DFT results

B1 CdO, (001) biaxial strain, ε = +1.2%
functional: PBEsol
volume: 13.2 Å³/atom
expt.: unstrained CdO (Fm-3m): volume = 12.94 Å³/atom (diffraction)